First-principles data

Crystal & Symmetry & System & experimental value & Functional & Remark & Result \\
\hline
KCuI$_{3}$ & P6$_{3}$/mmc & - & - & PW91 & - & average DOS within approximately ±0.2 eV of the Fermi level 0.654 states/eV per atom \\
MnTe & P6$_{3}$/mmc & - & a = 4.14 Å (hP4), density 6 g/cm³ (hexagonal, 298 K) & DFT (PBEsol) & - & a 3.988 Å; lattice constant c 6.240 Å; crystal density 7.054 g/cm^3; average nearest-neighbor distance 2.781 Å; shortest Mn–X distance (X in the first shell) 2.781 Å; longest center-to-vertex distance in the Mn coordination polyhedron 3.120 Å \\
MgAgAs-type LuNiSb & - & (111)-plane biaxial strain: +3.6% & - & DFT (r2SCAN) & without LO-TO splitting & ω$_{max}$(Γ) 196 cm⁻¹ \\
double perovskite Ba$_{2}$YNbO$_{6}$ & - & (111)-plane biaxial strain: +2% & unstrained Ba2YNbO6 (Fm-3m): volume 14.99 Å³/atom (diffraction) & LAK & - & mean atomic volume 16 Å³/atom \\
HfZrO$_{4}$ & Cmmm & - & - & SevenNet-l3i5 (machine-learned potential) & - & total-energy difference E − E_P21/c 0.20 meV per atom \\
L11 CuPt & - & - & - & DFT (r2SCAN) & - & ⟨v$_{F}$⟩ 8.220 10⁵ m/s \\
TiSn$_{2}$S$_{6}$ & P-3m1 & keeping the TiSn$_{2}$Se$_{6}$ lattice & - & DFT (LDA) & - & computed VBM–CBM gap 0.4 eV \\
RhCuAl & Fmmm & - & - & DFT (PBEsol) & - & mean atomic volume 14 Å³/atom \\
Sn2Ge2STe3 & Cm & -2% biaxial strain in the (010) plane & - & DFT (LDA) & - & computed VBM–CBM gap 0.3 eV \\
AgCrS$_{2}$ & R3m & uniaxial strain ε = +0.75% along [1-100] & unstrained AgCrS2 (trigonal layered R3m): a = 3.499, c = 20.549 Å (ceramic, 300 K, powder XRD) & DFT (PBEsol) & - & lattice constant c 19.95 Å; crystal density 5.320 g/cm^3; average nearest-neighbor distance 2.375 Å; shortest S–X distance (X in the first shell) 2.355 Å; longest center-to-vertex distance in the S coordination polyhedron 2.646 Å; average lateral strain -0.204 % \\
SrGaGeH & P3m1 & - & - & PET-OMAD-S (machine-learned potential) & - & mean atomic volume 19 Å³/atom \\
CoAg & R-3m & uniaxial strain ε = +1.5% along [0001] & - & MACE-MPA-0 (machine-learned potential) & - & mean atomic volume 15 Å³/atom \\
FeCo$_{2}$Ni & P4/mmm & (100)-plane biaxial strain: +1% & - & DFT (LDA) & - & computed VBM–CBM gap 0.0 eV \\
TaNbW$_{2}$ & C2/m & C2/m ordering, 44% unlike pairs & - & PET-OMat-S (machine-learned potential) & - & ΔH$_{f}$ 0.0 eV per atom \\
Cu$_{2}$O & Pn-3m & at p = 4 GPa & Cu2O (cuprite, Pn-3m) at ambient pressure: melting point 1508 K (at 80 Pa) & DFT (r2SCAN) & - & m.p. 1079 K \\
Ge$_{2}$SeTe & - & freestanding sheet, ε$_{yy}$ = +2%, other strain components zero, y in-plane and ⊥ shortest lattice vector & - & LDA+SOC & - & VBM depth below vacuum 4.6 eV \\
Ga$_{3}$P$_{2}$As & I-4m2 & - & - & vdW-DF2 & - & ΔH$_{f}$ -0.4 eV per atom \\
Cd$_{5}$HgS$_{5}$Se & P3m1 & - & - & Stillinger-Weber (force field) & without LO-TO splitting & ω$_{max}$(Γ) 377 cm⁻¹ \\
In$_{6}$N$_{5}$P & P3m1 & - & - & DFT (PBEsol) & - & average DOS within approximately ±0.4 eV of the Fermi level 0.074 states/eV per atom \\
NbWTi2Se8 & P3m1, No. 156 & pressure: 6 GPa & - & GFN1-xTB (tight binding) & - & mean atomic volume 17 Å³/atom \\
HfSi2CGe2 & P3m1 & - & - & DFT (PBE) & - & average DOS within approximately ±0.2 eV of the Fermi level 0.398 states/eV per atom \\
Ag$_{2}$InSn & P-6m2 & - & - & DFT (PBE) & - & mean atomic volume 22 Å³/atom \\
TiNbN$_{2}$ & Pmm2 & - & - & DFT (PBEsol) & - & ΔH$_{f}$ -1.5 eV per atom \\
Li$_{2}$OsFeN$_{6}$ & R-3 & - & - & DFT (PBE) & - & ΔH$_{f}$ 0.7 eV per atom \\